compound & space group & system & observed & method & remark & result \\
\hline
Br3 Cl5 Zr2 & #1 & under biaxial strain of -1% in the (001) plane & - & PBE+D3(BJ) & - & longest distance from Zr to its first shell of neighbours 2.821 Å; strain normal to the (001) plane 0.865 % \\
In3Sn & Pmmn & - & - & PBE & - & formation energy 0.02 eV/atom \\
CuPt-ordered InGaAs2 & - & - & - & LDA & doubtful & density 5.610 g/cm³ \\
N1 Ti1 & #194 & - & N1 Ti1 (NaCl type, Fm-3m): formation enthalpy = -336 kJ/mol, or -1.74 eV/atom (298 K) & AM05 & doubtful: it includes the strain energy of another functional's geometry & formation energy -1.76 eV/atom \\
Bi3 Lu3 Ni1 Pt2 & #44 & - & - & PBEsol & - & formation energy -0.91 eV/atom \\
β-GaN & - & - & Knoop hardness = 1830 kgf/mm², or 17.95 GPa (zincblende); GaN (P63mc): Poisson's ratio = 0.23 (biaxial strain, survey of literature data, x-ray lattice strain), longitudinal speed of sound = 7.8 km/s (from the single-crystal elastic constants), transverse speed of sound = 4.444 km/s (single crystal, average of measured single-crystal elastic constants); GaN (wurtzite, P63mc): Debye temperature = 600 K & r2SCAN+D4 & - & Poisson's ratio (Hill average) 0.260; Vickers hardness (empirical estimate) 17.58 GPa; longitudinal speed of sound in a polycrystal 7.647 km/s; transverse speed of sound in a polycrystal 4.354 km/s; elastic Debye temperature 641.7 K \\
Hg1 Se2 Zn1 & #115 & - & - & PET-OMAD-S (machine-learned potential) & - & shear modulus (Hill average) 20.73 GPa; Young's modulus (Hill average) 55.33 GPa; elastic constant C11 88.61 GPa; elastic constant C12 29.92 GPa; elastic constant C13 47.90 GPa; elastic constant C33 73.61 GPa \\
Bi2 Li1 Na1 O6 & #146 & - & - & PBEsol & - & volume 12.6 Å³/atom \\
Hf1 Te4 Ti1 & #7 & - & - & TPSS & doubtful: it includes the strain energy of another functional's geometry & formation energy -0.59 eV/atom \\
SiWO5 & I4mm & at 3 GPa & - & r2SCAN+SOC & - & calculated band gap 1.90 eV \\
Mn1 S2 Zn1 & #8 & under biaxial strain of -0.5% in the (001) plane & - & RPBE & - & calculated band gap 1.35 eV \\
Li2 Mg1 O8 P2 Pb1 & #147 & with the lattice vectors of Li2BaMgP2O8 & - & PBE & - & calculated smallest direct gap 4.712 eV \\